DFT results

ScPSe₂S₂ (P1̄, #2) by r²SCAN + SOC => r2SCAN band gap with spin-orbit coupling 1.37 eV
C15H10O6Zn (P2/c) by r²SCAN + SOC => r2SCAN band gap with spin-orbit coupling 2.73 eV
Na₃ZnB₅O₁₀ (P2₁/c, #14) by r²SCAN + SOC => r2SCAN band gap with spin-orbit coupling 4.98 eV
La6IrCl11 (C2/m) by r²SCAN + SOC => r2SCAN band gap with spin-orbit coupling 0.82 eV
BiAsN (C2/m) by r²SCAN + SOC => r2SCAN band gap with spin-orbit coupling 0.15 eV
low-temperature argyrodite Cu₈GeS₆ by r²SCAN + SOC => r2SCAN band gap with spin-orbit coupling 0.98 eV
Rb₄SrF₆ (R3̄c, #167) by r²SCAN + SOC => r2SCAN band gap with spin-orbit coupling 6.60 eV
Sr₂BiSbO₆ (P2₁/c, #14) by r²SCAN + SOC => r2SCAN band gap with spin-orbit coupling 2.25 eV
Rb₃LiCr₂O₈ (P3̄m1, #164) by r²SCAN + SOC => r2SCAN band gap with spin-orbit coupling 3.30 eV
CsCd₂Zn₂As₃ (P4mm, #99) by r²SCAN + SOC => r2SCAN band gap with spin-orbit coupling 0.08 eV
Na₂BeSnCl₆ (R3, #146) by r²SCAN + SOC => r2SCAN band gap with spin-orbit coupling 4.29 eV
KCaBeCl₅ (C2/c, #15) by r²SCAN + SOC => r2SCAN band gap with spin-orbit coupling 6.37 eV
strontium ye'elimite (Sr₄Al₆O₁₂(SO₄)) (I4̄3m, #217) by r²SCAN + SOC => r2SCAN band gap with spin-orbit coupling 5.06 eV
TiS₃ (titanium trisulfide) (P2₁/m, #11) by r²SCAN + SOC => r2SCAN band gap with spin-orbit coupling 0.49 eV; vs measured: band gap = 1.07 eV (optical absorption)
Ba₂Nb₂O₇ (Cmc2₁, #36) by r²SCAN + SOC => r2SCAN band gap with spin-orbit coupling 3.26 eV
C₁₃H₈Cl₂N₆O₂ (P1̄, #2) by r²SCAN + SOC => r2SCAN band gap with spin-orbit coupling 1.93 eV
BaBi₆O₄(PO₄)₄ (P1̄, #2) by r²SCAN + SOC => r2SCAN band gap with spin-orbit coupling 3.56 eV
Ag₂P₇ (C2/m, #12) by r²SCAN + SOC => r2SCAN band gap with spin-orbit coupling 1.13 eV
K2UO2(C2O4)(SO4)·3H2O (P-1) by r²SCAN + SOC => r2SCAN band gap with spin-orbit coupling 1.83 eV
Ba₂AtBr₃ (P4̄m2, #115) by r²SCAN + SOC => r2SCAN band gap with spin-orbit coupling 3.75 eV
Ag₅SbS₄Cl₂ (Amm2, #38) by r²SCAN + SOC => r2SCAN band gap with spin-orbit coupling 1.06 eV
Ge₂BrCl₃ (C2/m, #12) by r²SCAN + SOC => r2SCAN band gap with spin-orbit coupling 2.85 eV
C₁₀H₁₀HgI₂N₄ (P1̄, #2) by r²SCAN + SOC => r2SCAN band gap with spin-orbit coupling 1.50 eV
Ba₂ScNbS₆ (R3̄m, #166) by r²SCAN + SOC => r2SCAN band gap with spin-orbit coupling 0.19 eV